{"formula": "Au", "sg": "Fm-3m", "xc": "PBE", "density of states within about 0.2 eV of the Fermi level [states/eV per atom]": 0.290, "mean Fermi velocity [10⁵ m/s]": 13.31, "shear modulus (Hill average) [GPa]": 18.84, "Young's modulus (Hill average) [GPa]": 54.11, "elastic constant C11 [GPa]": 155.1, "elastic constant C12 [GPa]": 132.9, "experiment": "shear modulus = 27 GPa (approximate value), Young's modulus = 80 GPa (fcc, 298 K), C11 = 191 GPa (cubic, single crystal, 298 K, adiabatic), C12 = 157 GPa (fcc, single crystal, 298 K)"}
{"formula": "NaNiTe2", "sg": "C2/c, monoclinic", "xc": "WC", "density of states within about 0.2 eV of the Fermi level [states/eV per atom]": 0.719, "spin polarisation near the Fermi level [%]": -18.60, "largest spin moment on one atom [μB]": 0.246}
{"formula": "CaMgZr2P4", "sg": "P4/mmm, tetragonal", "xc": "PBEsol", "density of states within about 0.2 eV of the Fermi level [states/eV per atom]": 0.276}
{"formula": "delta-AuSn", "sg": "P63/mmc", "case": "-2% uniaxial strain along [1-100]", "xc": "PW91", "density of states within about 0.2 eV of the Fermi level [states/eV per atom]": 0.341, "mean Fermi velocity [10⁵ m/s]": 11.12}
{"formula": "SnGePb", "sg": "Imm2, orthorhombic", "xc": "SCAN", "density of states within about 0.2 eV of the Fermi level [states/eV per atom]": 0.146}
{"formula": "ordered Ge0.125Si0.875", "sg": "R3, rhombohedral", "case": "strained +1.12% in shear between [1-100] and [0001]", "xc": "PBEsol", "density of states within about 0.2 eV of the Fermi level [states/eV per atom]": 0.127, "energy relative to the unstrained cell [meV/atom]": 0.439, "shear stress [GPa]": 0.674}
{"formula": "Cd3Se2Te", "sg": "P-3m1, trigonal", "xc": "PBEsol", "density of states within about 0.2 eV of the Fermi level [states/eV per atom]": 0.248}
{"formula": "rock-salt CdO", "xc": "AM05", "density of states within about 0.2 eV of the Fermi level [states/eV per atom]": 0.050, "shear modulus (Hill average) [GPa]": 46.41, "Young's modulus (Hill average) [GPa]": 125.3, "elastic constant C11 [GPa]": 202.7, "elastic constant C12 [GPa]": 107.8, "elastic constant C44 [GPa]": 45.75}
{"formula": "TiNbN2", "sg": "I41/amd", "xc": "LDA", "density of states within about 0.2 eV of the Fermi level [states/eV per atom]": 0.453}
{"formula": "Li4CaMgSi2", "sg": "R3m, rhombohedral", "xc": "r2SCAN", "density of states within about 0.2 eV of the Fermi level [states/eV per atom]": 0.095}
{"formula": "Zr5CN4", "sg": "R-3m, rhombohedral", "xc": "rSCAN", "density of states within about 0.2 eV of the Fermi level [states/eV per atom]": 0.292}
{"formula": "YHg", "sg": "Pm-3m", "xc": "PBE", "density of states within about 0.2 eV of the Fermi level [states/eV per atom]": 1.039, "mean Fermi velocity [10⁵ m/s]": 3.635, "Drude plasma energy (mean over directions) [eV]": 4.411, "resistivity times mean free path, ρλ (mean over directions) [10⁻¹⁶ Ω m²]": 12.72}
{"formula": "CuBi", "sg": "R-3m, rhombohedral", "xc": "PBE", "density of states within about 0.2 eV of the Fermi level [states/eV per atom]": 0.455, "mean Fermi velocity [10⁵ m/s]": 11.99}
{"formula": "ordered Sc0.5Ga0.5N", "sg": "P4/mmm, tetragonal", "case": "same cell size and shape as ScInN2", "xc": "r2SCAN", "remark": "doubtful", "density of states within about 0.2 eV of the Fermi level [states/eV per atom]": 0.051}
{"formula": "Si2C3", "sg": "R-3m, rhombohedral", "xc": "LDA", "density of states within about 0.2 eV of the Fermi level [states/eV per atom]": 0.201}
{"formula": "hcp Zr", "case": "strained +1.12% in shear between [0001] and [1-100]", "xc": "WC", "density of states within about 0.2 eV of the Fermi level [states/eV per atom]": 1.044, "mean Fermi velocity [10⁵ m/s]": 3.203}
{"formula": "HfZrN2", "sg": "C2/m", "xc": "PBEsol", "density of states within about 0.2 eV of the Fermi level [states/eV per atom]": 0.314}
{"formula": "Fe4N", "sg": "P-43m", "xc": "revTPSS", "density of states within about 0.2 eV of the Fermi level [states/eV per atom]": 0.969, "spin polarisation near the Fermi level [%]": -57.98, "largest spin moment on one atom [μB]": 2.288, "experiment": "Fe4N (γ' antiperovskite, Pm-3m): ordered moment = 2.98 μB (for Fe, corner site Fe I)"}
{"formula": "TiTaN2", "sg": "P3m1, trigonal", "case": "(0001) biaxial strain, ε = +1.6%", "xc": "PBE", "density of states within about 0.2 eV of the Fermi level [states/eV per atom]": 0.676, "mean Fermi velocity [10⁵ m/s]": 2.870}
{"formula": "HfTiCN", "sg": "R3m, rhombohedral", "xc": "PBEsol", "density of states within about 0.2 eV of the Fermi level [states/eV per atom]": 0.295, "mean Fermi velocity [10⁵ m/s]": 6.640, "Drude plasma energy (mean over directions) [eV]": 6.154, "Drude plasma energy (in the basal plane) [eV]": 6.122, "Drude plasma energy (along c) [eV]": 6.218, "resistivity times mean free path, ρλ (mean over directions) [10⁻¹⁶ Ω m²]": 9.610}
{"formula": "PtCoNi6", "sg": "P4/mmm, tetragonal", "xc": "PBEsol", "density of states within about 0.2 eV of the Fermi level [states/eV per atom]": 1.434, "spin polarisation near the Fermi level [%]": -71.74, "largest spin moment on one atom [μB]": 1.811}
{"formula": "TaW2MoP4", "sg": "Pmm2, orthorhombic", "case": "ε = +3% along [100], all other strain components zero", "xc": "LDA", "density of states within about 0.2 eV of the Fermi level [states/eV per atom]": 0.419}
{"formula": "TaAsI", "sg": "P3m1, trigonal", "xc": "PBE", "density of states within about 0.2 eV of the Fermi level [states/eV per atom]": 0.682, "mean Fermi velocity [10⁵ m/s]": 4.111}
{"formula": "HfMoCSi", "sg": "R3m", "xc": "r2SCAN", "density of states within about 0.2 eV of the Fermi level [states/eV per atom]": 0.296, "mean Fermi velocity [10⁵ m/s]": 3.598}
{"formula": "Ag3AuCu2Sn2", "sg": "Amm2, orthorhombic", "case": "(001) biaxial strain, ε = -0.75%", "xc": "PBE", "density of states within about 0.2 eV of the Fermi level [states/eV per atom]": 0.266, "mean in-plane stress, positive in tension [GPa]": -0.547}
{"formula": "MoB", "sg": "I41/amd", "xc": "PBE", "density of states within about 0.2 eV of the Fermi level [states/eV per atom]": 0.340}
{"formula": "Co2TiAl4", "sg": "Cm, monoclinic", "xc": "SCAN", "density of states within about 0.2 eV of the Fermi level [states/eV per atom]": 0.542}
{"formula": "face-centered cubic Cu", "xc": "r2SCAN", "density of states within about 0.2 eV of the Fermi level [states/eV per atom]": 0.283, "mean Fermi velocity [10⁵ m/s]": 11.52, "shear modulus (Hill average) [GPa]": 57.81, "Young's modulus (Hill average) [GPa]": 155.2, "elastic constant C11 [GPa]": 201.9, "elastic constant C12 [GPa]": 145.0, "experiment": "shear modulus = 45 GPa (291 K), Young's modulus = 117 GPa (fcc), C11 = 168.4 GPa (single crystal, 300 K), C12 = 122.5 GPa (fcc, single crystal, listed beside 0 K calculations)"}
{"formula": "Cd2PCl", "sg": "R-3m, rhombohedral", "case": "same cell size and shape as Cd2AsCl", "xc": "PBE", "density of states within about 0.2 eV of the Fermi level [states/eV per atom]": 0.169, "mean Fermi velocity [10⁵ m/s]": 4.541}
{"formula": "NiAl4", "sg": "C2/m, monoclinic", "case": "at 10 gigapascals", "xc": "rev-vdW-DF2", "density of states within about 0.2 eV of the Fermi level [states/eV per atom]": 0.335}
{"formula": "Fe3CoB4", "sg": "Pm, monoclinic", "case": "uniaxial strain ∥ [001]: -2%", "xc": "PBEsol", "density of states within about 0.2 eV of the Fermi level [states/eV per atom]": 0.764, "spin polarisation near the Fermi level [%]": -78.66, "largest spin moment on one atom [μB]": 1.128, "energy relative to the unstrained cell [meV/atom]": 2.382, "uniaxial stress, positive in tension [GPa]": -4.503}
{"formula": "Fe3Co5", "sg": "Pmm2, orthorhombic", "xc": "revTPSS", "density of states within about 0.2 eV of the Fermi level [states/eV per atom]": 0.769, "spin polarisation near the Fermi level [%]": -63.75, "largest spin moment on one atom [μB]": 2.749}